Simulation summary

formula; symmetry; system; functional; result; observed
PbTaSe2; P-6m2, no. 187; -; B3LYP; formation energy -0.74 eV per atom; -
alpha-Sb5O7I; -; using the r2SCAN-rVV10 relaxed structure; HSE06 with spin-orbit coupling; calculated band gap 3.36 eV; optical gap = 3.3 eV (2MC, single crystal, 298 K, optical absorption edge)
titanium tin carbide MAX phase; -; -; revPBE; bulk modulus 129 GPa; bulk modulus = 152 GPa (211 MAX phase, hexagonal, powder, 300 K, high-pressure synchrotron XRD in DAC)
Pb2Nb2O3(SeO3)4; C2/c; -; optB88-vdW; formation energy -1.62 eV per atom; -